Computed values

| formula | symmetry | case | method | remark | result | experiment |
|---|---|---|---|---|---|---|
| BaCdOS | P6$_{3}$mc | - | SevenNet-l3i5 (machine-learned potential) | - | shear modulus (Hill average) 19.85 GPa; Young's modulus (Hill average) 52.65 GPa; elastic constant C11 81.75 GPa; elastic constant C12 39.85 GPa; elastic constant C13 38.25 GPa; elastic constant C33 62.48 GPa | - |
| ZnCd3SSe2Te | Cm | - | DFT-PBEsol | - | bulk modulus 53 GPa | - |
| 3R-NbS2 | R3m | +0.5% biaxial strain in the (0001) plane | HSEsol | - | density of states within about 0.2 eV of the Fermi level 0.753 states/eV per atom; mean Fermi velocity 2.732 10⁵ m/s | - |
| LiAgPb$_{2}$I$_{6}$ | R3 | - | DFT-HSE06 | - | calculated smallest direct gap 3.280 eV | - |
| AuPd$_{4}$In | P3m1 | same cell size and shape as AuAg$_{4}$In | DFT-r2SCAN | doubtful | density of states within about 0.2 eV of the Fermi level 1.033 states/eV per atom | - |
| Sr$_{2}$InO$_{4}$ | I4/mmm | - | DFT-PBEsol | - | energy of formation -2.09 eV per atom | - |
| VMo$_{3}$N$_{4}$ | P$\bar{3}$m1 | - | LDA (VWN) | - | density of states within about 0.2 eV of the Fermi level 0.433 states/eV per atom | - |
| LaMnFePb$_{2}$ | I$\bar{4}$m2 | - | DFT-r2SCAN | not the ground state | density 8.945 g/cm³; mean distance to the nearest neighbour 2.891 Å; lattice constant a 4.459 Å; lattice constant c 12.40 Å; mean distance from the Pb site to its 4 nearest neighbours 2.740 Å | - |
| Ga2Al2P3Sb | P3m1 | - | DFT-PBEsol | - | elastic constant C44 32.13 GPa; Poisson's ratio (Hill average) 0.281; Vickers hardness (empirical estimate) 5.744 GPa; longitudinal speed of sound in a polycrystal 5.722 km/s; transverse speed of sound in a polycrystal 3.158 km/s; elastic Debye temperature 372.7 K | - |
| AuRhO$_{2}$ | P6$_{3}$/mmc | - | DFT-HSE06 | - | elastic constant C33 415.8 GPa; elastic constant C44 35.50 GPa; Poisson's ratio (Hill average) 0.358; longitudinal speed of sound in a polycrystal 4.997 km/s; transverse speed of sound in a polycrystal 2.348 km/s; elastic Debye temperature 338.3 K | - |
| WMnNiAl | F$\bar{4}$3m | under +1.5% shear between [001] and [110] | vdW-DF-C09 | - | density of states within about 0.2 eV of the Fermi level 1.163 states/eV per atom; mean Fermi velocity 2.494 10⁵ m/s; energy relative to the unstrained cell 1.138 meV/atom; shear stress 1.874 GPa | - |
| MgY$_{2}$HfO$_{6}$ | R3 | - | r2SCAN+rVV10 | doubtful | hole mass (harmonic mean over directions) 1.480 m_e | - |
| yttrium indium oxide | Pna2$_{1}$ | - | DFT-r2SCAN | - | hole mass (harmonic mean over directions) 1.421 m_e | - |
| Cu$_{3}$AgGe$_{2}$S$_{4}$Te$_{2}$ | P1 | - | r2SCAN+D3(BJ) | - | mean electron mass 0.13 electron masses | - |
| Cu$_{2}$YBiO$_{6}$ | R3 | - | DFT-PBEsol | - | net moment 0.00 μB per atom | - |
| T′-lanthanum cuprate | - | (100) biaxial strain, ε = -0.75% | HISS | - | volume 14.1 Å³ per atom | unstrained La2CuO4 (Cmce): volume = 13.63 Å³/atom (diffraction) |
| InGa$_{2}$ | R$\bar{3}$m | - | r2SCAN+SOC | - | energy of formation 0.09 eV per atom | - |
| Li$_{5}$AgH$_{4}$At$_{2}$ | C222 | - | optB88-vdW | - | hole mass (harmonic mean over directions) 0.503 m_e | - |
| Mo$_{2}$NiRh | Cmmm | - | DFT-r2SCAN | - | energy of formation -0.04 eV per atom | - |
| IrCuAl2 | Fm-3m | - | DFT-PBEsol | - | resistivity at 300 K 13.1 μΩ cm | - |
| Sc$_{2}$InAlN$_{4}$ | Pm | (010) biaxial strain, ε = +0.5% | DFT-PBEsol | - | energy relative to the unstrained cell 0.356 meV/atom; mean in-plane stress, positive in tension 1.004 GPa | - |
| CuBiS$_{2}$ | Pnma | at a pressure of 4.5 GPa | DFT-PBEsol | - | lowest optical phonon at the zone centre (negative if imaginary) 22.03 cm⁻¹; mean lattice thermal conductivity at 300 K 3.124 W/(m K); mean lattice thermal conductivity at 300 K with a single isotope of each element 3.133 W/(m K) | CuBiS2 (Pnma) at ambient pressure: thermal conductivity = 0.5 W/(m K) (300 K) |
| ZrAg$_{5}$ | Cmmm | same cell size and shape as ZrPd$_{5}$ | DFT-r2SCAN | - | density of states within about 0.2 eV of the Fermi level 0.608 states/eV per atom | - |
| LaAgTe$_{2}$ | P2$_{1}$2$_{1}$2$_{1}$ | - | DFT-PBEsol | - | transverse speed of sound in a polycrystal 1.624 km/s; elastic Debye temperature 171.8 K | - |